DFT results

ceria (CeO$_2$) (Fm$\bar{3}$m)
functional: B3LYP
remark: of the electrons alone, at long wavelengths
refractive index: 2.44
birefringence: 0.000
measured: refractive index 2.2 (cubic, at 5000 nm)

anglesite (PbSO$_4$)
functional: DFT-r2SCAN
remark: of the electrons alone, at long wavelengths
refractive index: 1.87
measured: refractive index 1.88 (anglesite, at 589 nm, single value)

beta-CdP$_2$
functional: revPBE
remark: of the electrons alone, at long wavelengths
refractive index: 3.11
birefringence: 0.0993
measured: refractive index 3.422 (single crystal, at 632.8 nm, in the basal plane, 293 K)

h-YInO$_3$
functional: DFT-PBEsol
remark: of the electrons alone, at long wavelengths
refractive index: 2.12
birefringence: 0.0377

spinel CdCr$_2$O$_4$ (Fd$\bar{3}$m), r2SCAN+U relaxed structure
functional: r2SCAN+U with independent particles and G0W0's gap, at long wavelengths
refractive index: 2.15
birefringence: 0.000

ilmenite-type MgTiO$_3$
functional: r2SCANh
remark: of the electrons alone, at long wavelengths
refractive index: 2.04
birefringence: 0.245
measured: refractive index 2.19 (geikielite (hexagonal), mean index)

scandium fluoride ScF$_3$ (Pm$\bar{3}$m), single point on the r2SCAN geometry
functional: r2SCAN with independent particles and r2SCAN's gap, at 589 nm
refractive index: 1.48
birefringence: 0.000
measured: refractive index 1.401 (at 589 nm, only one index listed)

LiGaO2 (Pna21), on the r2SCAN structure
functional: r2SCAN with independent particles and HSE06's gap, at 589 nm
refractive index: 1.74
birefringence: 0.0124
measured: refractive index 1.707 (single crystal, at 1600 nm, least principal value)